Calculated properties

r2SCAN predicts that NaZn₄As₃ (space group R3̄m) (remark: without LO-TO splitting) has a top zone-centre optical mode of 240 cm^-1.
PBEsol, harmonic gives ordered K₀.₇₅Na₀.₂₅Cl (space group Pm3̄m) (element: Na) a lowest Γ-point optical phonon frequency (PBEsol, negative if imaginary) of 13 cm^-1, a PBEsol wavenumber of the highest mode at q = 0 with no LO-TO correction of 171 cm^-1, a lowest phonon frequency at cell-doubling q-points (PBEsol, negative if imaginary) of -28 cm^-1, a GGA-PBEsol frequency of the leading phonon instability (negative, 0 if absent) of -28 cm^-1 and a maximum phonon frequency (PBEsol) of 219 cm^-1.
r2SCAN predicts that Hf₂Ag (space group I4/mmm) has a net magnetic moment μ of 0.00 μB per atom.
r2SCAN+rVV10 predicts that CsBaAs (space group P4/nmm) has a mean atomic volume of 44.3 Å^3/atom.
Boltzmann equation in r2SCAN predicts that dysprosium oxysulfate (Dy₂O₂(SO₄)) (space group C2/c) has an off-diagonal share of κ_lat at 300 K with the r2SCAN meta-GGA of 8 %, an orientation-averaged phonon thermal conductivity at 300 K from r²SCAN Boltzmann transport calculations of 4.15 W/(m K), a lattice thermal conductivity anisotropy ratio κ_max/κ_min at 300 K (BTE, r2SCAN) of 2.21, a smallest principal value of the lattice thermal conductivity tensor at 300 K from the Boltzmann transport equation with r²SCAN of 2.41 W/(m K) and a mean relative phonon linewidth at 300 K (r2SCAN) of 1.7 %.
G₀W₀@r2SCAN gives Ba₂ZnTeO₆ (space group Fm3̄m) a calculated direct–fundamental quasiparticle gap difference (G₀W₀, electron–hole interaction neglected) of 0.00 eV.
r2SCAN predicts that ScZn2Ga3 (space group P-3m1) has a ΔHf of -0.30 eV atom⁻¹.
a learned potential, Reuss's bound at 300 K, on a structure that the potential relaxed and DFT didn't predicts that Co₈Al₃B₆ (space group Cmmm) has a KR (300 K, MLIP) of 210.5 GPa.
r2SCAN gives BaHfCl₆ (space group R3̄) a mean atomic volume of 30.7 Å^3/atom.
linear response in PBEsol predicts that Li₂PdSb (space group F4̄3m) has a dimensionless e-ph coupling constant of 0.41.
an independent-particle absorption spectrum (r2SCAN+rVV10, shifted to HSE06's gap) predicts that K₃Cu₃As₂ (space group R3̄m) has a birefringence (λ = 589 nm) of 0.760, a real part of the complex refractive index at 589 nm of 3.33 and a calculated energy of the absorption threshold above the fundamental gap of 0.01 eV.
r2SCAN predicts that Li₂HfN₂ (space group P3̄m1) has a conduction-band density of states effective mass of 2.81 m_e, a m*e along the lightest axis of 0.52 m_e, a largest principal value of the conduction-band effective mass tensor of 4.23 m_e, an energy of the next band above the CBM at the same k-point, relative to the CBM of 2.89 eV, a hole DOS mass of 1.39 m_e and a smallest principal effective mass of holes of 0.42 m_e.
r2SCAN predicts that BaSnGe₃ (space group I4mm) has a flat-surface solar absorptance of 36 %, a plasmonic quality factor −ε1/ε2 at 800 nm of 0.35, a reflectance at 800 nm of 64 % and a visible light transmission (VLT) at 10 nm film thickness of 19 %.
r2SCAN+rVV10 predicts that vulcanite copper monotelluride has a ΔHf of -0.07 eV atom⁻¹. Experimentally, it has a formation enthalpy of -23.6 kJ/mol (powder, 298 K, emf).
r2SCAN gives LiRhSi4 (space group I4/mcm) a mean atomic volume of 13.8 Å^3/atom.
r2SCAN predicts that KZnInTe₃ (space group Cc) has a ΔHf of -0.70 eV atom⁻¹.
rev-vdW-DF2 predicts that IBr₃Cl₂ (space group C2/c) has a net magnetic moment μ of 0.00 μB per atom.
r2SCAN gives ordered Na₀.₅Li₀.₅NO₃ (space group P2₁/c) a D_calc of 2.37 g/cm3, a ΔE vs. competing phases of 6 meV atom⁻¹ and a cohesion energy of 3.94 eV atom⁻¹.
r2SCAN+D3 gives KLi₂NbS₄ (space group I4̄2m) a calculated VBM–CBM gap of 2.41 eV.
HSE06 gives shcherbinaite (vanadium pentoxide) a calculated VBM–CBM gap of 3.42 eV. As measured, V2O5 (Pmmn) has an optical gap of 2.47 eV (orthorhombic alpha-V2O5, powder, UV-Vis absorption).
r2SCAN+rVV10 gives KAuI3 (space group C2/m) a D_calc of 5.31 g/cm3, a ΔE vs. competing phases of 10 meV atom⁻¹ and a cohesion energy of 2.54 eV atom⁻¹.
DD-r2SCANH with spin-orbit coupling gives Rb₂NbO₃(OH) (space group P1) a calculated VBM–CBM gap of 6.82 eV.
r2SCAN+rVV10 predicts that SmAuSb₂ (space group P4/nmm) has a mean atomic volume of 24.6 Å^3/atom.
PBE0 predicts that KGaGe₂O₆ (space group C222₁) has a PBE0 band gap of 5.89 eV.
r2SCAN+rVV10 predicts that germanium dichloride (GeCl₂) (space group P3̄m1) has a net magnetic moment μ of 0.00 μB per atom.
HSE06+D3 predicts that CuHf2Se4Br (space group P-3m1) has a calculated minimum direct band gap of 1.57 eV, a D_calc of 7.29 g/cm3 and a ΔE vs. competing phases of 50 meV atom⁻¹.
r2SCAN gives Na₂CoNiGe₂ (space group P4̄m2) a D_calc of 4.69 g/cm3, a ΔE vs. competing phases of 13 meV atom⁻¹, a cohesion energy of 3.39 eV atom⁻¹ and a density of states at the Fermi level of 0.22 per eV per atom.
r2SCAN gives CaAu (space group Cmcm) a mean atomic volume of 25.2 Å^3/atom.
r2SCAN, from the optical spectrum predicts that Na₆Li₂Hg (space group I4/mmm) has a plasma frequency ωp of the free electrons of 5.11 eV.
r2SCAN+rVV10 predicts that Ge2As (space group R-3m) has a D_calc of 5.29 g/cm3, a ΔE vs. competing phases of 37 meV atom⁻¹, a cohesion energy of 3.73 eV atom⁻¹ and a density of states at the Fermi level of 0.04 per eV per atom.
r2SCAN predicts that MgAl6Si4 (space group R-3c) has a flat-surface solar absorptance of 18 %, a plasmonic quality factor −ε1/ε2 at 350 nm of 1.58, a reflectance at 350 nm of 78 %, a visible light transmission (VLT) at 10 nm film thickness of 9 %, a reflectance contrast between polarisations at 350 nm of 8 points and an intermediate principal plasma energy normalized to the largest of 1.
r2SCAN predicts that Ca2HoBiO6 (space group R3) (remark: 4f moments left out) has a net magnetic moment μ of 0.00 μB per atom.